ordered Zn0.125Cd0.875S0.25Se0.25Te0.5 [Pm] by Stillinger-Weber (force field) -> Voigt–Reuss–Hill shear modulus 25.91 GPa, modulus of elasticity (Hill average) 66.42 GPa, highest Γ-point phonon frequency of the simulation cell 347.4 1/cm, mixing energy relative to Cd4SSeTe2 and Zn4SSeTe2 in the R3m structure -3.770 meV/atom, Voigt-Reuss-Hill Poisson ratio ν_VRH 0.282, longitudinal sound speed in the polycrystalline material 3.894 km s⁻¹
SnPtS2Se2 [P3m1], N substituting for S (next to 3 Pt), 1 in 8 by PBE+D3(BJ) -> total spin magnetic moment of the cell 0.997 μ_B, maximum site-projected spin moment 0.510 μ_B
ZrTe2 [P-3m1], Br substituting for Te, under -0.75% of biaxial strain in the (0001) plane, 5.56% Br by PBE+D3(BJ) -> length of lattice vector a 3.846 angstrom, c 6.589 angstrom, avg. dopant–NN distance (3 neighbors) 2.803 angstrom, ΔV_atom/V_atom 0.361 %
half-Heusler LiZnN, point defect Hg_Li, substitution level 1/16 by PBE -> calculated widest gap in the density of states around E_F 0.729 eV, calculated occupied-unoccupied gap 0.000 eV; vs experiment: undoped LiZnN (F-43m): band gap 1.91 eV (at an unstated temperature)
In3AlGa2S2Se4 [Cm] by SevenNet-l3i5+D3(BJ) (machine-learned potential) -> formation energy -0.56 eV atom⁻¹
MoN [P6_3/mmc], point defect C_i[0], 32-atom supercell by PBE -> largest atomic shift in the host crystal 0.519 angstrom
hexagonal close-packed Lu, (0001) surface, 8.0 Å slab by PBEsol -> density of states within about 0.2 eV of the Fermi energy 2.132 states/eV per atom
CsBa2 [P63/mmc] by LDA -> average volume per atom 67.5 A^3/atom